PET-OMat-S (machine-learned potential) predicts that Pd2Au3Cu2Si3 in No. 10 has an atomic volume of 15.8 Å³ per atom. PBE gives alpha-Ti in P63/mmc an atomic volume of 17.3 Å³ per atom. In experiments on it, the volume is 17.66 Å³/atom (diffraction). PBE+U predicts that tetragonal scheelite BiVO4 has an atomic volume of 13.4 Å³ per atom. Experiment gives BiVO4 (Pbcn) a volume of 13.44 Å³/atom (diffraction). PET-OMAD-S (machine-learned potential) gives AuCu3-type YSn3 in Pm-3m an atomic volume of 25.1 Å³ per atom. PET-OMAD-S (machine-learned potential) gives WC-type MoN in No. 187 an atomic volume of 9.9 Å³ per atom. Experiment gives MoN (P63mc) a volume of 10.01 Å³/atom (diffraction). PET-OMat-S+D3(BJ) (machine-learned potential) gives Al2GaP2As in P3m1 an atomic volume of 21.0 Å³ per atom. PET-OMat-S (machine-learned potential) predicts that RuZnB4 in No. 25 has an atomic volume of 9.2 Å³ per atom. PET-OMAD-S (machine-learned potential) gives GeSi3C3Sn in No. 8 an atomic volume of 13.8 Å³ per atom. AM05 gives CsRb4Ca2As3 in I4/mmm an atomic volume of 36.7 Å³ per atom. PBE predicts that ScAu3 in No. 194 has an atomic volume of 18.5 Å³ per atom. r2SCAN predicts that MoW2Al in Imm2 has an atomic volume of 15.5 Å³ per atom. SevenNet-0 (machine-learned potential) gives In5Ga3O12 in P1 an atomic volume of 11.6 Å³ per atom. PBE gives VTiO4 in No. 65 an atomic volume of 10.4 Å³ per atom. r2SCAN gives Al2In2AsSb3 in No. 35 an atomic volume of 30.4 Å³ per atom. MACE-MPA-0 (machine-learned potential) gives chalcopyrite-type ZnSnSb2 an atomic volume of 32.2 Å³ per atom. PBE+D3(BJ) predicts that Zn2PBr in No. 160 has an atomic volume of 23.3 Å³ per atom.